Computed values

NaIn2GaI4 [No. 10], neutral sodium vacancy defect (Vac_Na), 32-atom cell, from the pure elements by PET-OMat-S (machine-learned potential) → defect formation enthalpy ΔHf 1.9 eV
ScPdCu(100) [No. 63], 4.2 Å film by PBEsol → specific surface energy 1.6 J/m²
Ta3Nb3W2C4 [P3m1] by r²SCAN → D(E) averaged from about 0.4 eV below to about 0.4 eV above EF 0.350 states/eV per atom
hcp Cu by PBEsol → atomic volume 11 Å³/atom; vs lab value: Cu (Fm-3m): volume = 11.81 Å³/atom (diffraction)
Sc6InS4 [No. 11], neutral interstitial scandium (Sc_i), 44-atom cell by r²SCAN → D(E) averaged from about 0.4 eV below to about 0.4 eV above EF 0.579 states/eV per atom
Ti2Pt [No. 139], cobalt substitutional on platinum (Co_Pt), 1 in 9 by r2SCAN+rVV10 → D(E) averaged from about 0.4 eV below to about 0.4 eV above EF 0.645 states/eV per atom
ZrPt3Se5Te3 [No. 156], sulfur substitutional on selenium (S_Se) (site 5 of 5), 1 in 15 by r2SCAN+rVV10 → D(E) averaged from about 0.4 eV below to about 0.4 eV above EF 0.319 states/eV per atom
MgZn2O3(10-10) [No. 164], 10.4 Å film by rigid-ion Morse (force field) → specific surface energy 2.8 J/m²
Sc5Co4Pd [No. 123] by BEEF-vdW → D(E) averaged from about 0.2 eV below to about 0.2 eV above EF 0.638 states/eV per atom
Ru3Pt2Ni [Cm], (010) surface, 8.1 Å film by PBEsol → specific surface energy 3.0 J/m²
tetragonal double perovskite Ba2HoTaO6, fluorine substitutional on oxygen (F_O) (6-fold site), 16.7% F by HSE06 → calculated E_LUMO − E_HOMO 0.000 eV
AgAlSe2 [No. 115], zinc substitutional on silver (Zn_Ag), 1 in 8 by HSE06 (remark: doubtful: it includes the strain energy of another functional's geometry) → ΔE_sub 0.9 eV
HfGeO4 [No. 125] by HSE06 → calculated bandgap 5.9 eV
Zr2ZnN [Cmcm], (100) surface, 4.9 Å film by r²SCAN → calculated bandgap 0.0 eV
CrRh3 [P63/mmc] by r²SCAN (remark: doubtful) → total magnetic moment per atom 0.4 μB per atom
NiC2N2S2 [No. 12], neutral nitrogen vacancy defect (Vac_N), 42-atom cell by HSE06 → calculated widest DOS gap near the Fermi level EF 1.382 eV, calculated E_LUMO − E_HOMO 0.693 eV, total spin moment per cell 11 μ_B, largest local magnetic moment (spin contribution) 1.604 μ_B; vs lab value: undoped NiC2N2S2 (C2/m): band gap = 2.5 eV (powder, diffuse reflectance)